Ca2Ni3B6 (Cmmm)
functional: GGA-PBE
enthalpy of formation: -0.32 eV/atom

TlSr2I5 (I4cm)
functional: GGA-PBE
enthalpy of formation: -1.42 eV/atom

CsHg2AlF6 (Imma)
functional: r2SCAN meta-GGA
cell volume per atom: 17.0 Å³ per atom

La2MgPd2 (P4/mbm)
functional: GGA-PBE
ρ_calc: 6.76 g/cm3
ΔE vs. competing phases: -3 meV atom⁻¹
cohesive energy (E_coh): 4.20 eV/atom
N(E_F): 0.71 per eV per atom

ScOs3B4 (Cmcm)
functional: GGA-PBE
cell volume per atom: 10.8 Å³ per atom
expt.: volume 10.68 Å³/atom (diffraction)

Pb4HgS5 (C2/m)
functional: r2SCAN+rVV10
enthalpy of formation: -0.57 eV/atom

ScMgNi (Cmcm)
functional: r2SCAN meta-GGA
B_0: 65 GPa

PtIrF8 (P2)
functional: r2SCAN meta-GGA
cell volume per atom: 13.0 Å³ per atom

TlYS2 (R-3m)
functional: r2SCAN+rVV10
net magnetization: 0.00 μB/atom

Gd3Au3Bi4 (I-43d)
functional: r2SCAN+rVV10
cell volume per atom: 25.8 Å³ per atom

K3B6O10Cl (R3m)
functional: GGA-PBE
enthalpy of formation: -2.38 eV/atom

La2Mn3P4 (Ibam)
functional: r2SCAN meta-GGA
enthalpy of formation: -1.06 eV/atom

Rb2MgSnSe4 (I-42m)
functional: r2SCAN+rVV10
ρ_calc: 4.44 g/cm3
ΔE vs. competing phases: -17 meV atom⁻¹
cohesive energy (E_coh): 3.40 eV/atom

S2O3Cl4 (P-1)
functional: r2SCAN+D4
cell volume per atom: 20.8 Å³ per atom

BeIF (P21/c)
functional: r2SCAN+rVV10
cell volume per atom: 22.8 Å³ per atom

Mn6P2Se3 (R3m)
functional: r2SCAN+rVV10, by a search for non-collinear orders
M_tot (noncollinear): 0.00 μB per formula unit